Calculated properties

Sr2Pd4As3 [I-4m2] by SevenNet-l3i5 (machine-learned potential) → volume per atom 21.5 Å^3/atom
Cr<sub>2</sub>CdC [R3m] by MACE-MPA-0 (machine-learned potential) → volume per atom 12.6 Å^3/atom
MoN [Pnma], uniaxial [001] strain of -0.8% by PET-MAD-S 1.6 (machine-learned potential) → volume per atom 10.0 Å^3/atom [observed: unstrained MoN (P63mc): volume 10.01 Å³/atom (diffraction)]
NaAlSiS<sub>4</sub> [I-4] by vdW-DF-C09 → volume per atom 22.7 Å^3/atom
Sc<sub>8</sub>C<sub>2</sub>N<sub>2</sub>Se<sub>3</sub>S [C2/m], under biaxial strain of -1.5% in the (001) plane by DFT-r2SCAN → volume per atom 15.3 Å^3/atom
chalcopyrite AgAlS<sub>2</sub> [I-42d] by DFT-PBEsol → volume per atom 20.7 Å^3/atom [observed: volume 20.80 Å³/atom (diffraction)]
V<sub>3</sub>NbAl<sub>2</sub>N<sub>2</sub> [P3m1], under biaxial strain of +1.5% in the (11-20) plane by DFT-r2SCAN → volume per atom 12.4 Å^3/atom
NiPdTi<sub>2</sub> [Pm] by MACE-MPA-0 (machine-learned potential) (remark: doubtful) → volume per atom 14.6 Å^3/atom
Hf<sub>2</sub>N<sub>2</sub>Se [P6<sub>3</sub>/mmc] by BEEF-vdW → volume per atom 15.1 Å^3/atom
Hf<sub>5</sub>Te<sub>4</sub> [I4/m] by PET-OMat-S (machine-learned potential) → volume per atom 24.3 Å^3/atom
Co<sub>2</sub>AlSi<sub>2</sub> [P-3m1], under biaxial strain of -2% in the (0001) plane by MACE-MPA-0 (machine-learned potential) → volume per atom 12.1 Å^3/atom
TaMoCo3Al3 [Pmm2] by SevenNet-0 (machine-learned potential) → volume per atom 13.7 Å^3/atom